{"compound": "wurtzite boron phosphide", "space_group": "P63mc, #186", "system": "P = 3 GPa", "method": "LDA", "remark": "without LO-TO splitting", "ω_max(Γ) [cm-1]": 832, "experiment": "BP (zinc blende, F-43m) at ambient pressure: highest zone-centre phonon = 794 cm⁻¹ (300 K, Raman scattering)"}
{"compound": "cubic tantalum carbide", "system": "P = 5 GPa", "method": "GGA-PBEsol", "remark": "without LO-TO splitting", "ω_max(Γ) [cm-1]": 581}